Simulation summary

Q: What does DFT (PBEsol) give for Ta$_{4}$Zr$_{2}$C$_{3}$ (P3m1, no. 156)?
A: The volume is 14.5 Å³ per atom.

Q: What does DFT (PBEsol) give for Ti$_{6}$PdSn (Pm$\bar{3}$, no. 200)?
A: The volume is 16.4 Å³ per atom.

Q: What does B1WC give for Ba$_{2}$TcH$_{7}$ (Cm, no. 8)?
A: The volume is 13.6 Å³ per atom.

Task: estimate the DFT (PBEsol) result for C16 Zr$_{2}$Ni (I4/mcm, no. 140).
Answer: volume 17.7 Å³ per atom
As measured, it has a volume of 18.47 Å³/atom (diffraction).

Task: estimate the optB86b-vdW result for NbCoNiAl (F$\bar{4}$3m, no. 216) (at 1.5 GPa).
Answer: volume 13.0 Å³ per atom

Q: What does HSE03 give for Y2ZrScSn4 (Cm)?
A: The volume is 25.3 Å³ per atom.

Q: What does r²SCAN+D3(BJ) give for AgCuIn$_{2}$Te$_{4}$ (I$\bar{4}$2m, no. 121) (+2% biaxial strain in the (001) plane)?
A: The volume is 31.9 Å³ per atom.

Task: estimate the DFT (PBEsol) result for Ga2AlN3 (I-4m2) (+0.8% uniaxial strain along [110]).
Answer: volume 11.1 Å³ per atom

Task: estimate the hybrid DFT (HSE06) result for F3KRb2 (I4/mmm).
Answer: volume 29.8 Å³ per atom

Q: What does rMS-RPBEl give for Ta$_{4}$TiVN$_{6}$ (P$\bar{6}$, no. 174)?
A: The volume is 10.9 Å³ per atom.

Q: What does DFT (r2SCAN) give for Pt$_{2}$Cu$_{5}$Ni (I4/mmm, no. 139) (+1% biaxial strain in the (100) plane)?
A: The volume is 12.5 Å³ per atom.

Task: estimate the PET-OMat-S (machine-learned potential) result for Nb$_{5}$Cr (Cmmm, no. 65) (at 15 GPa).
Answer: volume 16.0 Å³ per atom

Q: What does PET-OMat-S (machine-learned potential) give for ordered Ta$_{0.75}$Nb$_{0.25}$W$_{1.5}$Mo$_{0.5}$ (Immm, no. 71)?
A: The volume is 16.7 Å³ per atom.

Q: What does rVV10 give for BaGe$_{2}$P$_{2}$ (C2/m, no. 12)?
A: The volume is 25.0 Å³ per atom.
As measured, BaGe2P2 (P42mc) has a volume of 24.66 Å³/atom (diffraction).

Q: What does DFT (r2SCAN) give for AgHg$_{2}$BSe$_{2}$S$_{2}$ (Pmn2$_{1}$, no. 31)?
A: The volume is 22.4 Å³ per atom.

Task: estimate the r²SCAN+rVV10 result for ordered Sn$_{0.5}$Ge$_{0.5}$ (C2/m, no. 12) (at 4 GPa).
Answer: volume 26.7 Å³ per atom